Calculated properties

formula  space group  system  theory  remark  top zone-centre optical mode [cm⁻¹]  measured
O₈Si₃Ti  C2/m  -  DFT-PBE  without LO-TO splitting  862  -
CoAl₂O₄ (cobalt aluminate)  Fd-3m  under biaxial strain of +2.4% in the (001) plane  rigid-ion Morse (force field)  without LO-TO splitting  917  unstrained CoAl2O4 (Fd-3m): highest zone-centre phonon = 751 cm⁻¹ (powder, Raman)
AlGa₂In₃N₆  Amm2  -  PET-MAD-S 1.6 (machine-learned potential)  without LO-TO splitting  635  -
AlB2-type hafnium diboride  -  uniaxially strained by +3% along [0001], zero transverse strain  DFT-PBE  without LO-TO splitting  807  -
O₆PtSr₂W  I4/m  -  MACE-MPA-0 (machine-learned potential)  without LO-TO splitting  767  -
Pd₂SeTe  P-6m2  under biaxial strain of +1% in the (0001) plane  PET-MAD-S 1.6 (machine-learned potential)  without LO-TO splitting  173  -
C₂NbSn  P-4m2  -  MACE-MPA-0 (machine-learned potential)  without LO-TO splitting  413  -
CdCl₂ (cadmium chloride)  R-3m  [1-100], [0001] shear strain component = +3%  optB88-vdW  without LO-TO splitting  225  -
BiNa₆Sb  P-6m2  uniaxially strained by +1% along [1-100], zero transverse strain  DFT-PBE  without LO-TO splitting  184  -
LiAuO  Fddd  -  DFT-PBE  without LO-TO splitting  495  -
Mn₂PtRuSb₂  Pmn2₁  -  MACE-MPA-0 (machine-learned potential)  without LO-TO splitting  200  -
TiO₂ (titanium dioxide)  P3₂21  -  DFT (LDA)  without LO-TO splitting  998  TiO2 (rutile, P42/mnm): highest zone-centre phonon = 826 cm⁻¹ (Raman)